First-principles data

According to DFT-PBE, PbC$_3$ (lead carbide) (P$\bar{4}$m2) (in the unit cell of SnC$_3$) has an elastic stiffness coefficient c$_{33}$ of 462.8 GPa, an elastic stiffness coefficient c$_{44}$ of 116.4 GPa, a ν$_H$ of 0.305, a longitudinal wave velocity of the polycrystalline aggregate of 6.202 km/s, a polycrystalline transverse sound velocity of 3.283 km/s and a Debye temperature from elastic constants of 500.4 K.
According to DFT-PBEsol, WZ gallium(III) arsenide has an elastic stiffness coefficient c$_{33}$ of 155.1 GPa, an elastic stiffness coefficient c$_{44}$ of 34.56 GPa, a ν$_H$ of 0.245, an empirical Vickers hardness estimate of 6.459 GPa, a longitudinal wave velocity of the polycrystalline aggregate of 4.891 km/s and a polycrystalline transverse sound velocity of 2.841 km/s. Experimentally, GaAs (F-43m) has a Poisson's ratio of 0.24, a Knoop hardness of 7.35 GPa (Knoop microindentation), a longitudinal speed of sound of 5150 m/s, or 5.15 km/s and a transverse speed of sound of 3.35 km/s (single crystal, 300 K, piezoelectrically active shear mode).
At the DFT-PBE level, Li$_9$Ge$_4$ (lithium germanide) (P6$_3$/mmc) shows an elastic stiffness coefficient c$_{33}$ of 110.7 GPa and an elastic stiffness coefficient c$_{44}$ of 19.35 GPa.
At the DFT-PBE level, As2 O1 Sr4 (I4/mmm) shows an elastic stiffness coefficient c$_{33}$ of 87.86 GPa, an elastic stiffness coefficient c$_{44}$ of 28.34 GPa, a ν$_H$ of 0.220, a longitudinal wave velocity of the polycrystalline aggregate of 4.526 km/s, a polycrystalline transverse sound velocity of 2.711 km/s and a Debye temperature from elastic constants of 294.0 K.
At the DFT-r2SCAN level, cristobalite-type aluminium phosphate (I$\bar{4}$) shows an elastic stiffness coefficient c$_{33}$ of 66.49 GPa, an elastic stiffness coefficient c$_{44}$ of 17.05 GPa, a ν$_H$ of 0.103, a longitudinal wave velocity of the polycrystalline aggregate of 4.859 km/s, a polycrystalline transverse sound velocity of 3.231 km/s and a Debye temperature from elastic constants of 423.0 K. In the lab, AlPO4 (α-quartz type, P3121) shows a Poisson's ratio of 0.09 (298 K, Hill average from single-crystal constants, ultrasonic pulse), a longitudinal speed of sound of 5.29 km/s (298 K, Hill average from single-crystal constants, ultrasonic pulse), a transverse speed of sound of 3.55 km/s (298 K, Hill average from single-crystal constants, ultrasonic pulse) and a Debye temperature of 492.5 K (298 K, from elastic constants, ultrasonic pulse).
At the DFT-PBEsol level, TiNb2MoN4 (P3m1) shows an elastic stiffness coefficient c$_{33}$ of 748.6 GPa, an elastic stiffness coefficient c$_{44}$ of 235.2 GPa, a ν$_H$ of 0.236, a longitudinal wave velocity of the polycrystalline aggregate of 8.882 km/s, a polycrystalline transverse sound velocity of 5.218 km/s and a Debye temperature from elastic constants of 794.0 K.
According to DFT-PBEsol, GaAlP2 (P-4m2) has an elastic stiffness coefficient c$_{33}$ of 131.2 GPa and an elastic stiffness coefficient c$_{44}$ of 62.85 GPa.
At the DFT-r2SCAN level, Mg$_4$SnGe (magnesium tin germanide) (P4/mmm) shows an elastic stiffness coefficient c$_{33}$ of 104.5 GPa, an elastic stiffness coefficient c$_{44}$ of 42.22 GPa, a ν$_H$ of 0.181, a longitudinal wave velocity of the polycrystalline aggregate of 5.609 km/s, a polycrystalline transverse sound velocity of 3.499 km/s and a Debye temperature from elastic constants of 400.0 K.
At the DFT-PBEsol level, YbMg$_2$Sb$_2$ (ytterbium magnesium antimonide) (P$\bar{3}$m1) shows an elastic stiffness coefficient c$_{33}$ of 72.68 GPa, an elastic stiffness coefficient c$_{44}$ of 33.06 GPa, a ν$_H$ of 0.228, a longitudinal wave velocity of the polycrystalline aggregate of 3.863 km/s, a polycrystalline transverse sound velocity of 2.292 km/s and a Debye temperature from elastic constants of 250.5 K.
At the DFT (LDA) level, Ga4 S1 Se1 Te2 (P3m1) shows an elastic stiffness coefficient c$_{33}$ of 30.03 GPa, an elastic stiffness coefficient c$_{44}$ of 8.89 GPa and a ν$_H$ of 0.270.
According to PBE+D3(BJ), Hf1 S1 Se1 (P3m1) has an elastic stiffness coefficient c$_{33}$ of 44.92 GPa and an elastic stiffness coefficient c$_{44}$ of 12.85 GPa.
According to PBE+D3(BJ), bismuth oxytelluride (I4/mmm) has an elastic stiffness coefficient c$_{33}$ of 101.5 GPa, an elastic stiffness coefficient c$_{44}$ of 34.00 GPa, a ν$_H$ of 0.281, a longitudinal wave velocity of the polycrystalline aggregate of 3.717 km/s, a polycrystalline transverse sound velocity of 2.050 km/s and a Debye temperature from elastic constants of 248.8 K.
At the DFT-r2SCAN level, Ge1 Si1 (P$\bar{6}$m2) shows an elastic stiffness coefficient c$_{33}$ of 203.9 GPa, an elastic stiffness coefficient c$_{44}$ of 49.50 GPa, a ν$_H$ of 0.202, an empirical Vickers hardness estimate of 9.474 GPa, a longitudinal wave velocity of the polycrystalline aggregate of 6.548 km/s and a polycrystalline transverse sound velocity of 4.001 km/s.
According to GFN1-xTB (tight binding), N4 Pb1 Si2 (I$\bar{4}$2d) has an elastic stiffness coefficient c$_{33}$ of 196.4 GPa, an elastic stiffness coefficient c$_{44}$ of 79.53 GPa, a ν$_H$ of 0.294, a longitudinal wave velocity of the polycrystalline aggregate of 6.053 km/s, a polycrystalline transverse sound velocity of 3.270 km/s and a Debye temperature from elastic constants of 467.8 K.
At the DFT-PBE level, Mg$_2$ZrTiO$_6$ (magnesium zirconium titanium oxide) (P4/mmm) shows an elastic stiffness coefficient c$_{33}$ of 318.6 GPa and an elastic stiffness coefficient c$_{44}$ of 53.26 GPa.
At the DFT-PBE level, WPd (P4/mmm) shows an elastic stiffness coefficient c$_{33}$ of 388.2 GPa, an elastic stiffness coefficient c$_{44}$ of 145.8 GPa, a frequency of the highest optical mode at Γ in the computed cell of 219.7 cm-1, a ν$_H$ of 0.313, a longitudinal wave velocity of the polycrystalline aggregate of 5.065 km/s and a polycrystalline transverse sound velocity of 2.643 km/s.
At the DFT-PBE level, In2ScLaO6 (P-6m2) shows an elastic stiffness coefficient c$_{33}$ of 173.0 GPa, an elastic stiffness coefficient c$_{44}$ of 33.76 GPa and a ν$_H$ of 0.396.
At the RPBE+D3 level, tetragonal BiOI (P4/nmm) shows an elastic stiffness coefficient c$_{33}$ of 25.75 GPa, an elastic stiffness coefficient c$_{44}$ of 11.63 GPa and a ν$_H$ of 0.245.
According to DFT-r2SCAN, In4S3Se3 (R32) has an elastic stiffness coefficient c$_{33}$ of 108.2 GPa, an elastic stiffness coefficient c$_{44}$ of 17.75 GPa, a ν$_H$ of 0.361, a longitudinal wave velocity of the polycrystalline aggregate of 4.363 km/s, a polycrystalline transverse sound velocity of 2.036 km/s and a Debye temperature from elastic constants of 236.5 K.
According to DFT-PBEsol, O6 Sb2 Sn1 (R3) has an elastic stiffness coefficient c$_{33}$ of 137.9 GPa, an elastic stiffness coefficient c$_{44}$ of 27.39 GPa, a ν$_H$ of 0.312, a longitudinal wave velocity of the polycrystalline aggregate of 3.541 km/s, a polycrystalline transverse sound velocity of 1.850 km/s and a Debye temperature from elastic constants of 249.6 K.
According to DFT-PBEsol, intermetallic AuGa$_2$ (P$\bar{3}$m1) has an elastic stiffness coefficient c$_{33}$ of 181.9 GPa, an elastic stiffness coefficient c$_{44}$ of 45.26 GPa, a ν$_H$ of 0.353, a longitudinal wave velocity of the polycrystalline aggregate of 3.293 km/s, a polycrystalline transverse sound velocity of 1.569 km/s and a Debye temperature from elastic constants of 203.2 K. In the lab, AuGa2 (Fm-3m) shows a Debye temperature of 140 K (from 197Au recoil-free fraction, Mössbauer recoil-free fraction).
At the rVV10 level, CaCdPF (P4/nmm) shows an elastic stiffness coefficient c$_{33}$ of 78.64 GPa, an elastic stiffness coefficient c$_{44}$ of 17.22 GPa, a ν$_H$ of 0.320, a longitudinal wave velocity of the polycrystalline aggregate of 4.518 km/s, a polycrystalline transverse sound velocity of 2.325 km/s and a Debye temperature from elastic constants of 291.5 K.
According to revPBE+D3(BJ), hexagonal cadmium telluride has an elastic stiffness coefficient c$_{33}$ of 71.47 GPa, an elastic stiffness coefficient c$_{44}$ of 9.24 GPa, a ν$_H$ of 0.397, a longitudinal wave velocity of the polycrystalline aggregate of 3.159 km/s, a polycrystalline transverse sound velocity of 1.308 km/s and a Debye temperature from elastic constants of 135.5 K. Experimentally, CdTe (sphalerite, F-43m) has a Debye temperature of 163 K (0 K). Experimentally, CdTe (zincblende, F-43m) has a Poisson's ratio of 0.41, a longitudinal speed of sound of 3.4 km/s (300 K) and a transverse speed of sound of 1.7 km/s (300 K).
According to GFN1-xTB (tight binding), Cu2ClI (R-3m) has an elastic stiffness coefficient c$_{33}$ of 97.65 GPa, an elastic stiffness coefficient c$_{44}$ of 25.02 GPa, a ν$_H$ of 0.350, a longitudinal wave velocity of the polycrystalline aggregate of 4.265 km/s, a polycrystalline transverse sound velocity of 2.050 km/s and a Debye temperature from elastic constants of 250.6 K.